{"compound": "tetragonal Fe₂Al", "space_group": "No. 141", "method": "HSE06", "net magnetic moment [μB/atom]": 1.81}
{"compound": "cubic Rh₄InSe₈(001) surface", "space_group": "No. 216", "system": "film thickness 5.3 Å", "method": "PBEsol", "surface energy [J/m2]": 0.41}
{"compound": "Na6AsBi", "space_group": "P-6m2", "system": "(11-20) surface, 10.5 Å film", "method": "optPBE-vdW", "remark": "doubtful: the gap is so narrow that the bands may be crossed or inverted", "calculated band gap [eV]": 0.14}
{"compound": "InTe-II", "system": "ruthenium incorporated on the indium sublattice (RuIn), sublattice concentration 1/16", "method": "PBEsol", "substitution energy [eV]": 0.72}
{"compound": "Ga5N2As3", "space_group": "C2", "method": "HSE06", "calculated widest gap near the Fermi level [eV]": 1.047, "calculated gap between filled and empty levels [eV]": 1.047}
{"compound": "corundum-type In₂O₃", "method": "PBEsol", "volume [Å³/atom]": 12.8, "lab value": "volume 12.61 Å³/atom (diffraction)"}
{"compound": "rhombohedral RuTlF₆(112̄0) surface", "space_group": "No. 166", "system": "film thickness 3.9 Å", "method": "HSE06", "surface energy [J/m2]": 0.07}
{"compound": "monoclinic Al₂TeSSe", "space_group": "No. 9", "method": "PET-MAD-S 1.6 (machine-learned potential)", "transverse speed of sound in a polycrystal [km/s]": 2.205, "elastic Debye temperature [K]": 237.5}
{"compound": "monoclinic CoCu₅", "space_group": "No. 6", "method": "HSE12", "calculated band gap [eV]": 0.00}
{"compound": "trigonal ordered Ge₁.₇₅Si₀.₂₅C", "space_group": "No. 156", "system": "neutral antisite silicon on the germanium sublattice (SiGe) (site 3 of 7), supercell size: 36 atoms", "method": "GFN1-xTB (tight binding)", "density of states within about 0.4 eV of the Fermi level [states/eV per atom]": 0.170}
{"compound": "K2RuBr6", "space_group": "Fm-3m", "system": "S substituting for Br, 1 in 24", "method": "LDA", "density of states within about 0.4 eV of the Fermi level [states/eV per atom]": 0.555, "spin polarisation near the Fermi level [%]": -45.03, "net spin moment of the cell [μB]": 4.996, "largest spin moment on one atom [μB]": 1.377}
{"compound": "tetragonal Nb₆VPd", "space_group": "No. 139", "system": "platinum incorporated on the palladium sublattice (Pt_Pd), sublattice concentration 1/4", "method": "HSE06", "density of states within about 0.4 eV of the Fermi level [states/eV per atom]": 0.762}
{"compound": "monoclinic InGa₂Al₃P₆(100) surface", "space_group": "No. 5", "system": "film thickness 11.7 Å", "method": "N12-SX", "remark": "doubtful: it includes the strain energy of another functional's geometry", "surface energy [J/m2]": 0.91}
{"compound": "monoclinic La₅Ga₂", "space_group": "No. 15", "method": "PET-OMat-S (machine-learned potential)", "remark": "doubtful: it relaxed to a cell whose proportions differ from the given one's by over 8%", "volume [Å³/atom]": 32.1}
{"compound": "monoclinic ordered Hf₀.₅Ti₀.₅GeO₄", "space_group": "No. 8", "system": "nitrogen incorporated on the oxygen sublattice (NO) (site 4 of 8), sublattice concentration 1/24", "method": "SevenNet-0 (machine-learned potential)", "substitution energy [eV]": 4.36}
{"compound": "BeHgZn2S4", "space_group": "R3m", "system": "Cd substituting for Zn (site 2 of 2), 1 in 8", "method": "r2SCAN", "lattice constant a [Å]": 3.807, "lattice constant c [Å]": 38.32, "mean distance from the doped site to its 4 nearest neighbours [Å]": 2.492, "change in volume per atom [%]": 1.811}
{"compound": "rhombohedral BaNiCu₂", "space_group": "No. 160", "method": "SevenNet-0 (machine-learned potential)", "formation energy [eV/atom]": -0.04}
{"compound": "BaMo₃Te₃", "system": "(0001) thin film, roughly 11 Å in thickness, outermost Ba sites occupied by Tl", "method": "r2SCAN", "work function [eV]": 3.65}
{"compound": "monoclinic NaZnCdInS₄", "space_group": "No. 8", "method": "PBEsol", "transverse speed of sound in a polycrystal [km/s]": 1.771, "elastic Debye temperature [K]": 207.0}
{"compound": "orthorhombic Pd₂Al(001) surface", "space_group": "No. 62", "system": "film thickness 15.6 Å", "method": "mTASK", "work function [eV]": 3.97}
{"compound": "monoclinic In₅GaPSb₅", "space_group": "No. 8", "system": "neutral indium vacancy (VIn) (site 1 of 5), 36-atom supercell, elemental reference states", "method": "PBEsol", "remark": "doubtful", "formation energy [eV]": 1.97}
{"compound": "ScTaAl4", "space_group": "F-43m", "system": "La substituting for Sc, 1 in 4", "method": "r2SCAN", "density of states within about 0.4 eV of the Fermi level [states/eV per atom]": 0.311}
{"compound": "orthorhombic Rb₂VCl₃F(100) surface", "space_group": "No. 71", "system": "film thickness 6.3 Å", "method": "r2SCAN+D3(BJ)-ATM", "remark": "not the ground state", "ionization energy [eV]": 2.67}
{"compound": "monoclinic InAl₂As₃(010) surface", "space_group": "No. 9", "system": "film thickness 6.2 Å", "method": "HSE06", "calculated band gap [eV]": 1.10}
{"compound": "rhombohedral KBiSSe", "space_group": "No. 160", "system": "neutral antisite selenium on the sulfur sublattice (SeS), 28-atom supercell, elemental reference states", "method": "PBEsol", "formation energy [eV]": 0.13}
{"compound": "triclinic Cu₃AgZn₂Si₂S₈", "space_group": "No. 1", "method": "PET-OMat-S+D3(BJ) (machine-learned potential)", "formation energy [eV/atom]": -0.60}
{"compound": "monoclinic ordered W₀.₅Mo₀.₅VSe₄", "space_group": "No. 8", "method": "rev-vdW-DF2", "volume [Å³/atom]": 20.0}
{"compound": "orthorhombic Ca₂SnO₄", "space_group": "No. 55", "system": "rhodium incorporated on the calcium sublattice (RhCa), sublattice concentration 1/8", "method": "B3LYP", "remark": "doubtful", "calculated widest gap near the Fermi level [eV]": 2.925, "lab value": "undoped Ca2SnO4 (Pbam): band gap 5.05 eV"}
{"compound": "orthorhombic Zr₂TiGeO₈", "space_group": "No. 65", "system": "sulfur incorporated on the oxygen sublattice (SO) (next to 1 Ge and 2 Zr), sublattice concentration 1/32", "method": "r2SCAN+D3(BJ)", "remark": "doubtful: it includes the strain energy of another functional's geometry", "substitution energy [eV]": 4.63}
{"compound": "Ti5GeSb2", "space_group": "I4/mcm", "system": "(101) surface, 4.6 Å film", "method": "LDA", "work function [eV]": 4.40}
{"compound": "trigonal Pb₂SnSeTe₂(112̄0) surface", "space_group": "No. 156", "system": "film thickness 6.7 Å", "method": "SCAN", "electron affinity [eV]": 4.03}
{"compound": "Sc6Te2Se", "space_group": "C2/m", "method": "rev-vdW-DF2", "density of states within about 0.4 eV of the Fermi level [states/eV per atom]": 0.913}